Computed values

Within DFT-PBEsol, Mg2HgZnTe4 [Pmm2] is found to have a calculated minimum direct energy gap of 0.967 eV. ZrSn2S3Se3 [P3m1] ((0001) biaxial strain, ε∥ = +1%, ε⊥ = 0) was studied in DFT (LDA), where its calculated minimum direct energy gap equals 0.811 eV. Within DFT-HSE06, AlPO4 [P2/c] is found to have a calculated minimum direct energy gap of 7.517 eV. Mg4SnSiO8 [F-43m] was studied in optB86b-vdW, where its calculated minimum direct energy gap equals 3.167 eV. Within DFT-r2SCAN, Sn2Sc2Te5 [P-3m1] is found to have a calculated minimum direct energy gap of 0.592 eV. HfSeH2 [R3m] was studied in HSE12s, where its calculated minimum direct energy gap equals 1.344 eV and its hole effective mass (harmonic mean over directions) equals 0.628 m_e. Within CAM-B3LYP, α-NaAlO2 [R-3m] is found to have a calculated minimum direct energy gap of 10.27 eV. Within evGW@r2SCAN, Sr3Ga3Ge2SbO14 [P321] (+1.5% biaxial strain in the (0001) plane) is found to have a calculated minimum direct energy gap of 6.213 eV. InAl2PAs2 [P3m1] (+2% strain along the [0001] axis, no transverse cell relaxation) was studied in r2SCAN+D3(BJ), where its calculated minimum direct energy gap equals 1.272 eV. Within DFT-HSE06, BaCa2P2 [P-3m1] (+3% uniaxial strain along [11-20]) is found to have a calculated minimum direct energy gap of 2.295 eV, an E_strain of 4.580 meV per atom and a longitudinal stress in uniaxial tension (+) or compression (−) of 1.631 GPa. 2H-MoTe2 [P63/mmc] (-1% uniaxial strain along [0001]) was studied in rev-vdW-DF2, where its calculated minimum direct energy gap equals 1.012 eV. When unstrained MoTe2 (P63/mmc) is measured, the smallest direct gap is 1.06 eV (spectroscopic ellipsometry). Within DFT-HSE06, L21 TaFe2Al (+1.6% (110) biaxial strain) is found to have a calculated minimum direct energy gap of 1.551 eV. zinc-blende GaSb was studied in M05, where its calculated minimum direct energy gap equals 1.480 eV. In the lab, GaSb (F-43m) shows a band gap of 0.72 eV (cubic, 300 K). Within DFT-HSE06, ZnSnAsSb [Cc] is found to have a calculated minimum direct energy gap of 0.428 eV and a hole effective mass (harmonic mean over directions) of 0.062 m_e. Within DFT (LDA), BeZn5SSe5 [Pm] is found to have a calculated minimum direct energy gap of 1.423 eV. Within vdW-DF3-opt2, CsNa2RhCl6 [R-3] is found to have a calculated minimum direct energy gap of 1.934 eV. Within mBEEF, CdAlSbTe [R3m] is found to have a calculated minimum direct energy gap of 1.459 eV. Within DFT-HSE06, Cs3AuBr2 [I4/mmm] is found to have a calculated minimum direct energy gap of 3.316 eV. Within HLE16, Ba2SeTe [R-3m] (constrained to the Pb2SeTe lattice) is found to have a calculated minimum direct energy gap of 2.599 eV. OsSi4As4 [P1] (constrained to the OsSi4P4 lattice) was studied in DFT-PBEsol, where its calculated minimum direct energy gap equals 1.707 eV. Within HSE06+D3, Pb2CdI6 [P-31m] (-0.75% (0001) biaxial strain) is found to have a calculated minimum direct energy gap of 3.352 eV, an E_strain of 0.122 meV per atom and a mean biaxial stress (tension positive) of -0.274 GPa. Within r2SCAN0, Cd3Hg2Zn3S8 [P3m1] (-3% biaxial strain in the (0001) plane, other dimensions held) is found to have a calculated minimum direct energy gap of 2.569 eV. Ba3Ca2As4 [C2/m] was studied in DFT-HSE06, where its calculated minimum direct energy gap equals 0.455 eV. Within optPBE-vdW, Hg3GeO4 [P1] is found to have a calculated minimum direct energy gap of 2.135 eV. Mg2SSe [P-4m2] (-1.2% uniaxial strain along [001]) was studied in TASK, where its calculated minimum direct energy gap equals 5.008 eV. Within HSE06+D3(BJ), GaAsSiTe [P3m1] is found to have a calculated minimum direct energy gap of 0.627 eV and a hole effective mass (harmonic mean over directions) of 0.192 m_e. AgAl2O3Br [Cm] was studied in HSE12, where its calculated minimum direct energy gap equals 2.337 eV. Within DD-RSH-CAM, InAl3P3Sb [Pmm2] is found to have a calculated minimum direct energy gap of 1.597 eV. Li2PbGeCl6 [R3] was studied in evGW@r2SCAN, where its calculated minimum direct energy gap equals 6.340 eV. Ag2AlF5 [Immm] was studied in DFT-HSE06, where its calculated minimum direct energy gap equals 3.591 eV. Within DFT-PBEsol, CuMn2InTe4 [I-42m] is found to have a calculated minimum direct energy gap of 0.897 eV. SiO2 [C2] was studied in GW (G0W0 from HSE06), where its calculated minimum direct energy gap equals 9.209 eV. As measured, SiO2 (P42/mnm) has an optical gap of 8.75 eV (single crystal, 290 K, optical absorption threshold).